Calculated properties

- HfSn3S3Se5 (P3m1): r²SCAN+D3(BJ) volume 24.8 Å³ per atom
- Ba2CoO3 (Immm): DFT-PBEsol volume 16.1 Å³ per atom
- rhombohedral InMg2N (R-3m): DFT-r2SCAN volume 17.0 Å³ per atom
- trigonal AlGa4InN6 (P3m1): DFT-r2SCAN volume 11.9 Å³ per atom
- LaPd4Zn (F-43m): N12 volume 17.9 Å³ per atom
- tetragonal CuPtW (P4/nmm), (110) biaxial strain, ε = -1%: DFT-r2SCAN volume 14.1 Å³ per atom
- hexagonal GaIn2O6Y (P-6m2): DFT-PBEsol volume 13.1 Å³ per atom
- orthorhombic As2GaIn2Sb (Imm2): PET-OMAD-S (machine-learned potential) volume 28.2 Å³ per atom
- rhombohedral ordered AlP0.6As0.4 (R3m): PET-OMat-S (machine-learned potential) volume 21.9 Å³ per atom
- tetragonal CoGe2IrLu (I-4m2): PET-OMat-S (machine-learned potential) volume 16.6 Å³ per atom
- Co2C (Pnnm): DFT-r2SCAN volume 8.9 Å³ per atom [measured: volume 9.38 Å³/atom (diffraction)]
- cubic AlO6Pb2Ta (Fm-3m), (001) biaxial strain, ε = -3%: SevenNet-l3i5 (machine-learned potential) volume 12.1 Å³ per atom
- WInO4 (Cmmm), +2% biaxial strain in the (001) plane: DFT-HSE06 volume 12.2 Å³ per atom
- tetragonal AlHfZn (I4mm): PET-OMat-S (machine-learned potential) volume 17.4 Å³ per atom
- tetragonal HfNRu (P4/nmm): OFR2 volume 12.4 Å³ per atom
- orthorhombic AsGa2InSb2 (Imm2): PET-MAD-S 1.6 (machine-learned potential) volume 28.7 Å³ per atom
- rhombohedral Pb4S4SeSn (R-3m), (0001) biaxial strain, ε = -2%: DFT-HSE06 volume 26.2 Å³ per atom
- tetragonal BrCdCl2K (P4/mmm): DFT-PBEsol volume 28.9 Å³ per atom
- rhombohedral CGaMo2 (R3m): DFT-r2SCAN volume 13.1 Å³ per atom
- monoclinic Au4Ca3Li4Y (Cm): PET-MAD-S 1.6 (machine-learned potential) volume 21.6 Å³ per atom
- CaLa3 (P-6m2): AM05 volume 36.5 Å³ per atom
- tetragonal ClFK (I4/mmm): DFT-r2SCAN volume 21.7 Å³ per atom
- cubic C (Fd-3m): PET-OMat-S (machine-learned potential) volume 5.7 Å³ per atom [measured: volume 5.67 Å³/atom (293 K, diffraction)]
- cubic GaNiTa (F-43m): B1WC volume 15.1 Å³ per atom
- Hf2CSi (P63/mmc): DFT-r2SCAN volume 15.4 Å³ per atom
- tetragonal MoN4Nb3Ti4 (I4mm): DFT-PBEsol volume 12.3 Å³ per atom
- tetragonal Al4Ru2Sc3Ti3 (I4/mmm): vdW-DF volume 17.5 Å³ per atom
- D022 Ni3V: OFR2 volume 10.8 Å³ per atom [measured: volume 11.14 Å³/atom (diffraction)]
- Al4BP4Sb (R3m), at 3 GPa: HSE12 volume 19.5 Å³ per atom
- TiNb2RuN4 (P-3m1): r²SCAN+SOC volume 10.4 Å³ per atom
- 2H-S2W (P63/mmc): MACE-MPA-0+D3(BJ) (machine-learned potential) volume 17.9 Å³ per atom [measured: volume 17.68 Å³/atom (diffraction)]
- rhombohedral Al2AsIn3Sb4 (R3m): optB88-vdW volume 32.8 Å³ per atom